Simulation summary

crystal & symmetry & system & functional & remark & computed E$_g$ (direct) [eV] & measured \\
\hline
CaTiO$_3$ & No. 99 & - & GW (G0W0@PBE) & - & 4.694 & CaTiO3 (orthorhombic perovskite, Pnma): smallest direct gap = 3.5 eV (Gamma-Gamma, approximate) \\
Cd$_2$ZnS$_3$ & No. 44 & - & HSE06@PBE & - & 2.163 & - \\
KScCd2F8 & Cm & - & HSE & - & 5.713 & - \\
fluorite CdF2 & Fm-3m & at 8 GPa & HSE06@PBE & - & 5.755 & CdF2 (Fm-3m) at ambient pressure: smallest direct gap = 8.7 eV \\
rock-salt LiCl & Fm-3m & -1% biaxial strain in the (001) plane & LDA & - & 6.266 & unstrained LiCl (Fm-3m): band gap = 9.4 eV \\
α-Ga$_2$O$_3$ & - & biaxially strained by +3% in the (0001) plane & GGA-PBEsol & - & 2.284 & unstrained Ga2O3 (α (corundum), R-3c): smallest direct gap = 5.3 eV \\
ordered K$_{0.5}$Li$_{0.5}$NbO$_3$ & No. 146 & - & HSE06@PBE & - & 5.990 & - \\
Y3GaN4 & P3m1 & at 8 GPa & GW (G0W0@PBE) & - & 1.435 & - \\
CdZn5S6 & P3m1 & at 1 GPa & HSE06@PBE & - & 2.678 & - \\
Ba$_2$BiTaO$_6$ & No. 87 & +1.2% [001] uniaxial strain & LDA & - & 2.615 & Ba2BiTaO6 (R-3): band gap = 3.2 eV (film, 40 nm, optical absorption) \\
WMoSTe3 & P3m1 & -1% uniaxial strain along [11-20] & HSEsol & - & 1.268 & - \\
HgBe3S2Se2 & Pmm2 & -2% biaxial strain in the (010) plane & HSE06@PBE & - & 2.322 & - \\
MgZnPI & - & atomically thin sheet & PBE+D3(BJ) & - & 1.182 & - \\
Si$_8$CGe$_7$ & No. 5 & +1.5% biaxial strain in (001), no Poisson relaxation & AM05 & - & 0.404 & - \\
ordered In$_{0.25}$Ga$_{0.25}$Al$_{0.5}$P & No. 115 & - & GW (G0W0@PBE) & - & 2.305 & - \\
Al$_2$O$_3$ & No. 148 & +4.5% shear, axes [1$\bar{1}$00] and [0001] & GW (G0W0@PBE) & - & 8.456 & unstrained Al2O3 (α, R-3c): band gap = 8.8 eV (direct) \\
CsSrBr$_3$ & No. 62 & -2.25% [010] uniaxial strain & RPBE & - & 5.066 & - \\
Lu$_4$AlNbO$_{10}$ & No. 9 & biaxially strained by +4.5% in the (001) plane & HSE03 & - & 4.990 & - \\
ordered WSe$_{1.25}$S$_{0.75}$ & No. 8 & biaxially strained by -1.2% in the (100) plane & HSE06+D3(BJ) & - & 1.771 & - \\
GaAlO$_3$ & No. 8 & - & HSE06@PBE & - & 4.877 & GaAlO3 (alloy, R-3c): band gap = 6.45 eV (film, XPS energy-loss onset) \\
anatase TiO2 & I41/amd & +1% uniaxial strain along [110] & HSEsol & - & 3.836 & unstrained TiO2 (anatase, I41/amd): smallest direct gap = 3.5 eV \\
Al$_3$P$_2$As & No. 44 & keeping the Ga$_3$P$_2$As lattice & r2SCAN+D3(BJ)-ATM & - & 1.896 & - \\
Mg$_2$TiSn$_3$O$_{10}$ & No. 8 & biaxially strained by +2.25% in the (001) plane & SCAN & - & 3.055 & - \\
Cu3In2GaO6 & P-3m1 & - & WC & - & 0.829 & - \\
InBAl$_2$As$_4$ & No. 6 & -2.4% uniaxial deformation along [100], cell otherwise fixed & GGA-PBEsol & - & 0.495 & - \\
SnBiInTe$_4$ & - & atomically thin sheet, in-plane ε$_{xx}$ = ε$_{yy}$ = +1.5% & HSE06@PBE & - & 1.008 & - \\
MoO$_3$ & - & atomically thin sheet, in-plane ε$_{xx}$ = ε$_{yy}$ = +0.75% & HSE06@PBE & - & 4.294 & - \\
ordered Cd$_{0.5}$Mg$_{0.5}$S & No. 156 & - & GGA-PBEsol & - & 1.896 & - \\
PbIn$_2$O$_4$ & No. 40 & +1.5% shear, axes [001] and [010] & HSE06@PBE & - & 3.647 & - \\
Ba$_4$ZrO$_6$ & No. 167 & - & HSEsol & - & 4.541 & - \\
Sc$_2$YN$_3$ & No. 164 & - & HSE & doubtful: the step to a band edge, which was taken from another method's bands, may not hold here & 1.793 & - \\
ordered HfSnSe$_{0.5}$S$_{3.5}$ & No. 1 & - & GLLB-SC & - & 0.740 & - \\